PET-MAD-S 1.6 (machine-learned potential) run on Cs5I6Rb (P2/m, monoclinic) (remark: without LO-TO splitting) finished: maximum zone-center phonon frequency (no LO-TO splitting) = 76 cm⁻¹
PET-MAD-S 1.6 (machine-learned potential) run on MoGeC2 (P3m1), +1.5% uniaxial strain along [0001] finished: volume = 12.5 Å³/atom
GFN1-xTB (tight binding) run on Ga4AlP5 (I-4m2) finished: volume = 22.3 Å³/atom
PBEsol run on AlB2N2P (Cm, monoclinic) finished: relative permittivity εr (electronic contribution, averaged over directions) = 6.010, long-wavelength index of refraction (isotropic average) = 2.452
PBEsol run on Ta3CB2 (Amm2) finished: volume = 11.8 Å³/atom
PBEsol run on Ni3Cd3Te4 (Pm), -1.6% biaxial strain in the (010) plane finished: longest Cd bond length in the first coordination shell = 3.520 Å, εzz (z normal to the (010) plane) = 1.216 %
PET-OMAD-S (machine-learned potential) run on CdZnO2 (P3m1), +2.4% biaxial strain in the (0001) plane finished: E_strain = 7.215 meV/atom, mean in-plane stress σ∥ (positive = tensile) = 3.211 GPa
PBE run on ordered Sc0.75Al0.25N (R-3m, rhombohedral) finished: calculated minimum direct band gap = 1.487 eV
r²SCAN run on cubic O6Pb2ScTa (Fm-3m, cubic) finished: effective mass of electrons = 0.29 m_e
PBE+D3(BJ) run on InS6Sb3 (R3m, rhombohedral) finished: effective mass of electrons = 0.23 m_e
PBEsol run on ordered Sn0.75Si0.25C (P-43m, cubic), under biaxial strain of +0.75% in the (001) plane finished: volume = 14.4 Å³/atom
MS2 run on CeLaRu4 (F-43m) finished: calculated energy band gap = 0.00 eV
PBEsol run on wurtzite SeZn finished: Hill-averaged shear modulus GH = 28.07 GPa, E_VRH = 73.56 GPa, elastic tensor component C11 = 104.8 GPa, elastic tensor component C12 = 49.72 GPa, elastic tensor component C13 = 37.42 GPa [experiment: SeZn (F-43m): shear modulus 29.1 GPa; SeZn (cubic, F-43m): Young's modulus 67.2 GPa]
r²SCAN run on AuB3O6 (C2, monoclinic) finished: N(E) within ~0.2 eV of EF = 0.152 states/eV per atom
r²SCAN run on ordered ScTa0.5Nb0.5O4 (I-4, tetragonal) finished: a-axis lattice constant = 4.995 Å, lattice constant c = 10.49 Å, volumetric mass density = 6.242 g cm⁻³, mean nearest-neighbour distance = 1.932 Å, min. Ta–1NN distance = 1.890 Å, longest Ta bond length in the first coordination shell = 1.890 Å
GLLB-SC run on O2PbSn, nanosheet, +0.8% in-plane biaxial strain finished: calculated energy band gap = 4.63 eV